## trigonal Sc2CrMoN5 (space group P3m1)
DFT (r2SCAN) results
largest atomic moment: 2.31 μB
magnetisation: 0.00 T
size of the spin polarisation at Fermi level: 0.00 %
lead of parallel spins over the best other order: -118 meV per magnetic atom

## rhombohedral Mg2Mn3O8 (space group R-3m)
hybrid DFT (HSE06) results
remark: the magnetic order is undecided
largest atomic moment: 2.65 μB
magnetisation: 0.00 T
lead of parallel spins over the best other order: 0.0 meV per magnetic atom

## trigonal GeTc2O6 (space group P-31m)
hybrid DFT (HSE06) results
largest atomic moment: 1.44 μB
magnetisation: 0.00 T

## tetragonal Mn6Ru2C (space group I4/mmm)
DFT (r2SCAN) results
largest atomic moment: 3.95 μB
magnetisation: 0.59 T
size of the spin polarisation at Fermi level: 11 %
lead of parallel spins over the best other order: -366 meV per magnetic atom

## SrLaNiCoO6 (space group I-4)
DFT (r2SCAN) results
remark: the magnetic order is undecided
largest atomic moment: 2.56 μB
magnetisation: 0.00 T

## monoclinic K4FeTe3 (space group C2/m)
DFT (r2SCAN) results
largest atomic moment: 3.38 μB
magnetisation: 0.00 T
lead of parallel spins over the best other order: -3 meV per magnetic atom

## trigonal CaPd5C3 (space group P-3)
DFT (r2SCAN) results
remark: the magnetic order is undecided
largest atomic moment: 0.23 μB
magnetisation: 0.03 T
size of the spin polarisation at Fermi level: 24 %
lead of parallel spins over the best other order: 0.0 meV per magnetic atom

## monoclinic Sr3Y2Si3 (space group Pc)
DFT (r2SCAN) results
remark: the magnetic order is undecided
largest atomic moment: 0.12 μB
magnetisation: 0.03 T
size of the spin polarisation at Fermi level: 14 %

## triclinic Ag3ScO3 (space group P-1)
DFT (r2SCAN) results
remark: the magnetic order is undecided
largest atomic moment: 0.10 μB
magnetisation: 0.01 T
size of the spin polarisation at Fermi level: 1 %
lead of parallel spins over the best other order: 2 meV per magnetic atom

## monoclinic SrMnGeO5 (space group C2/m)
r2SCAN+U results
largest atomic moment: 2.54 μB
magnetisation: 0.00 T
lead of parallel spins over the best other order: -4 meV per magnetic atom

## rhombohedral K3PbTi2(CN2)6 (space group R3)
DFT (r2SCAN) results
remark: the magnetic order is undecided
largest atomic moment: 0.39 μB
magnetisation: 0.03 T
size of the spin polarisation at Fermi level: 100 %
lead of parallel spins over the best other order: 9 meV per magnetic atom

## tetragonal Cu2GeO4 (space group P4/nmm)
r2SCAN+U results
largest atomic moment: 0.67 μB
magnetisation: 0.00 T
lead of parallel spins over the best other order: -44.4 meV per magnetic atom
experimental value: Cu2GeO4 (I41/amd): ordered moment = 0.89 μB (for Cu, roughly, at 2 K, by neutron diffraction, on a powder)

## tetragonal Pt4Ge (space group I4/mmm)
DFT (r2SCAN) results
largest atomic moment: 0.30 μB
magnetisation: 0.06 T
size of the spin polarisation at Fermi level: 12 %

## tetragonal TaFe3C (space group P4/mmm)
DFT (r2SCAN) results
largest atomic moment: 2.85 μB
magnetisation: 1.47 T
size of the spin polarisation at Fermi level: 24 %
lead of parallel spins over the best other order: 45.6 meV per magnetic atom

## tetragonal MnPd8 (space group I4/mmm)
DFT (r2SCAN) results
largest atomic moment: 4.18 μB
magnetisation: 0.59 T
size of the spin polarisation at Fermi level: 25 %
lead of parallel spins over the best other order: 53 meV per magnetic atom

## orthorhombic YFeBe (space group Pnma)
DFT (r2SCAN) results
largest atomic moment: 2.62 μB
magnetisation: 0.00 T
size of the spin polarisation at Fermi level: 0.00 %
lead of parallel spins over the best other order: -45.4 meV per magnetic atom